compound, symmetry, case, theory, remark, result, measured
AgPd(IO3)3, "P-1, triclinic", r2SCAN-optimized structure, G0W0 from r2SCAN, -, calculated direct band gap 3.54 eV, -
copper cobalt tin sulfide, "I-42m, tetragonal", -, PBE+U, without LO-TO splitting, highest-frequency Γ mode without LO–TO splitting 325 cm-1, -
Li2In2SiSe6, "Cc, monoclinic", -, PBE+D3, -, volume 24 Å³ per atom, "volume 25.07 Å³/atom (296 K, diffraction)"
Sc5Sn3, "P6_3/mcm, hexagonal", -, DFT-PBE, -, E_form -0.7 eV/atom, -
niobium pentafluoride, "C2/m, monoclinic", -, DFT-HSE06, it relaxed far from the starting structure, volume 19 Å³ per atom, volume 14.72 Å³/atom (diffraction)
CuHg(SeO3)2, "P2_1/c, monoclinic", -, optB86b-vdW, -, calculated direct band gap 0.84 eV, -
AuCu3-type LuPt3, -, -, HSEsol, -, E_form -1.2 eV/atom, -
Tb4GaSbS9, "Aea2, orthorhombic", -, "HSE06, corrected for spin-orbit coupling", 4f levels left out, calculated energy gap 3.1 eV, band gap 2.44 eV (orthorhombic)
rocksalt europium selenide, -, -, optB86b-vdW, -, E_form -2.1 eV/atom, "formation enthalpy -392.4 kJ/mol (rock-salt, 298 K)"
thallium arsenic selenide, "R3m, rhombohedral", -, r2SCAN0, -, a 10.046 Å; c lattice constant 7.248 Å, "a = 9.8, c = 7.08 Å"
europium titanate, "Pm-3m, cubic", -, vdW-DF3-opt2, -, volume 12 Å³ per atom, volume 11.91 Å³/atom (diffraction)
KIO4, I41/a, on the r2SCAN+D4 structure, DFT-r2SCAN, -, electronic contribution to the dielectric constant 2.68, -
ytterbium phosphide, "Fm-3m, cubic", -, LAK, -, volume 23 Å³ per atom, volume 21.39 Å³/atom (diffraction)
ferroelectric strontium bismuth niobate, -, -, DFT-HSE06, -, a 25.080 Å; b 5.565 Å; c lattice constant 5.605 Å, "a = 25, b = 5.506, c = 5.506 Å (diffraction, on the paper's own axes)"
copper iron sulfide, "I-42d, tetragonal", -, HSEsol, without LO-TO splitting, highest-frequency Γ mode without LO–TO splitting 370 cm-1, -
disilicon dinitride oxide, "Cmc2_1, orthorhombic", -, vdW-DF-cx, -, a 8.924 Å; b 5.497 Å; c lattice constant 4.864 Å, "a = 8.891, b = 5.478, c = 4.83 Å (diffraction, on the paper's own axes)"
alpha-quartz-type gallium arsenate, "P3_121, trigonal", -, "vdW-DF-cx, Reuss's bound, as under hydrostatic pressure", -, bulk modulus K 33 GPa, -
Ba(IO3)2·H2O, "C2/c, monoclinic", -, revTPSS, -, volume 15 Å³ per atom, volume 14.91 Å³/atom (diffraction)
TiRh3, "Pm-3m, cubic", -, DFT (LDA), -, volume 13 Å³ per atom, volume 13.96 Å³/atom (diffraction)
wurtzite gallium nitride, "P6_3mc, hexagonal", r2SCAN-optimized structure, evGW0, -, calculated energy gap 3.6 eV, band gap 3.4 eV (2H)
C14 NbMn2, -, -, PBE+D3, -, a 4.769 Å; c lattice constant 7.838 Å, "a = 4.891, c = 7.969 Å (MgZn2 type (C14))"
YSi2, P6/mmm, -, DFT-r2SCAN, -, a 4.066 Å; c lattice constant 4.002 Å, "a = 3.83, c = 4.14 Å (diffraction)"
K3Nb2AsSe11, Cc, -, DFT-r2SCAN, -, volume 29 Å³ per atom, volume 27.76 Å³/atom (diffraction)
Li2WO3(TeO3), "P2_1/c, monoclinic", -, r2SCANh, -, a 5.379 Å; b 12.947 Å; c lattice constant 8.483 Å; lattice angle β 124.82 degrees, -